* 6H-carborundum (No. 186), +3% [0001] uniaxial strain: PBE+D3(BJ) cell volume per atom 10.6 A^3/atom [observed: unstrained SiC (6-layer polytype, P63mc): volume = 10.36 Å³/atom (diffraction)]
* GaBP2 (P-4m2): PBEsol ΔH_f -0.21 eV/atom
* TiSiC2 (No. 115), -3% equibiaxial strain in (110), other strain components zero: PBEsol (remark: doubtful: the gap is so narrow that the bands may be crossed or inverted) theoretical smallest direct gap 0.103 eV
* zinc-blende ZnS (F-43m): GW (G0W0@PBE) theoretical E_gap 3.37 eV [observed: band gap = 3.6 eV (β, 0 K)]
* TiAl2B6 (R-3m): PET-OMAD-S (machine-learned potential) cell volume per atom 8.4 A^3/atom
* fluorite-type strontium dichloride (No. 225), +2% (001) biaxial strain: LAK cell volume per atom 29.6 A^3/atom [observed: unstrained SrCl2 (Fm-3m): volume = 28.23 Å³/atom (diffraction)]
* AlBP2 (No. 160): HSE06@PBE theoretical E_gap 1.21 eV
* Ag (Fm-3m), +3% shear strain between [001] and [110]: PBEsol N(E) within ~0.2 eV of E_F 0.262 states/eV per atom, mean carrier speed at the Fermi energy 14.12 10⁵ m/s, direction-averaged Drude plasma frequency 9.194 eV, direction-averaged ρλ 8.370 10⁻¹⁶ Ω m², shearing stress (τ) 1.117 GPa [observed: unstrained Ag (Fm-3m): plasma energy = 9.2 eV (optical constants)]